Crystal  Space group  Case  lab value  Theory  Remark  Result
SnNbCa2O6  I4/m, No. 87  -  -  TPSS  -  calculated bandgap energy 0.00 eV
tungsten diselenide  P6_3/mmc, No. 194  on the lattice of WS2  unstrained WSe2 (P63/mmc): highest zone-centre phonon 310 cm⁻¹ (resonant Raman scattering)  rVV10  without LO-TO splitting  highest Γ-point phonon frequency 312 cm^-1
Ge2Sb2Te5  Cm  -  Ge2Sb2Te5 (amorphous): optical gap 0.7 eV (approximate)  rev-vdW-DF2  -  calculated bandgap energy 0.00 eV
In2GeSiO7  Cm, No. 8  -  -  GGA-PBEsol  -  volume 12.4 Å3/atom
indium oxychloride  -  ultrathin sheet, -1.2% biaxial strain in its plane  -  optB88-vdW  -  energy relative to the unstrained structure 2.715 meV/atom; avg. in-plane σ_2D (tension > 0) -1.498 N/m
SnSSe  -  ultrathin sheet, on the lattice of TiSSe  -  r²SCAN  doubtful  ionisation energy 4.91 eV
ordered ZrGe0.5Si0.5O4  I-4, No. 82  -2% uniaxial strain along [100]  -  rigid-ion Morse (force field)  -  energy relative to the unstrained structure 4.817 meV/atom; uniaxial normal stress (compression negative) -7.441 GPa
ordered AlP0.5As0.5  R3m, No. 160  -  -  r²SCAN  -  calculated bandgap energy 1.73 eV
Au3CsO2  P-3m1, No. 164  -0.75% biaxial strain in the (10-10) plane  -  vdW-DF-cx  doubtful: it relaxed to a cell whose proportions differ from the given one's by over 8%  volume 21.9 Å3/atom
TiMgH3  Cmcm, No. 63  -  -  GGA-PBEsol  -  volume 8.8 Å3/atom
HfSiC2  P3m1, No. 156  -  -  GGA-PBEsol  -  volume 12.7 Å3/atom
Zn2Mg5O7  C2/m, No. 12  -  -  WC  doubtful: it includes the strain energy of another functional's geometry  enthalpy of formation -2.59 eV/atom
MgPbSSe  R3m, No. 160  at 4 GPa  -  RPBE  -  calculated direct band gap 2.382 eV
ordered InAs0.5Sb0.5  P3m1, No. 156  -  -  optB88-vdW  -  min. optical phonon freq. at Γ (imag. as negative) 30.47 cm^-1
ordered Sn0.25Ge0.25Si0.5O2  Pmmm, No. 47  +2.4% uniaxial strain along [010], other dimensions held  -  rigid-ion Morse (force field)  -  energy relative to the unstrained structure 8.010 meV/atom; uniaxial normal stress (compression negative) 10.77 GPa
ordered Ta0.5Nb0.5As  Imm2, No. 44  +1% biaxial strain in the (001) plane  -  PET-OMat-S (machine-learned potential)  without LO-TO splitting  highest Γ-point phonon frequency 264 cm^-1